DFT results

Ba3PCl3 (#221) was studied in r2SCAN meta-GGA, where its bulk modulus equals 31 GPa.
BeCd3SeTe3 (#38) was studied in DFT (PBEsol), where its bulk modulus equals 47 GPa.
Zr3Ti3Zn2Si (P-62m) was studied in PET-OMAD-S (machine-learned potential), where its bulk modulus equals 104 GPa.
Within rVV10, Ga3Al3Te2SeS3 (#157) is found to have a bulk modulus of 30 GPa.
Within PET-OMat-S (machine-learned potential), Sc2Ga2AlN5 (#160) is found to have a bulk modulus of 151 GPa.
Within DFT (PBEsol), Hf2OSe (R3m) is found to have a bulk modulus of 164 GPa.
Within HSE06 hybrid DFT, Mg2RuIn2Ga (C2/m) is found to have a bulk modulus of 83 GPa.
Ba4MgSe5 (R-3m) was studied in DFT (PBEsol), where its bulk modulus equals 43 GPa.
TiLiB (Cmcm) was studied in DFT (PBEsol), where its bulk modulus equals 51 GPa.
Within rVV10, Zr2S3Se (#12) is found to have a bulk modulus of 36 GPa.
Within HSE06 hybrid DFT, HfTi2GaB (#123) is found to have a bulk modulus of 141 GPa.
CsKSb2SSe3 (P1) was studied in DFT (PBEsol), where its bulk modulus equals 11 GPa.
TiVGe (#139) was studied in DFT (PBEsol), where its bulk modulus equals 163 GPa.
Ag2AlGaS4 (#82) was studied in PET-OMAD-S (machine-learned potential), where its bulk modulus equals 70 GPa.
Within PET-OMAD-S (machine-learned potential), fluorite-type Al2Cu is found to have a bulk modulus of 99 GPa. Measurements on Al2Cu (I4/mcm) find a bulk modulus of 117 GPa (powder, equation of state fit).
Zr2Ta2SiGe (#74) was studied in DFT (PBEsol), where its bulk modulus equals 166 GPa.
Within HSE06 hybrid DFT, Co3AgC (Pm-3m) (remark: doubtful) is found to have a bulk modulus of 168 GPa.
KRb3In4Pb2Sn2 (#107) was studied in MACE-MPA-0 (machine-learned potential), where its bulk modulus equals 13 GPa.
TiPtSi (P63mc) was studied in HSE06 hybrid DFT, where its bulk modulus equals 179 GPa.
Within SevenNet-l3i5 (machine-learned potential), Ta4W3 (#191) is found to have a bulk modulus of 224 GPa.
Within PET-OMat-S (machine-learned potential), Hf2GaN (#194) is found to have a bulk modulus of 154 GPa.
Within SevenNet-0 (machine-learned potential), LuSc3N4 (#187) is found to have a bulk modulus of 159 GPa.
NbVW (#107) was studied in DFT (PBEsol), where its bulk modulus equals 224 GPa.
Within DFT (PBEsol), CrTiCoSi (F-43m) is found to have a bulk modulus of 220 GPa.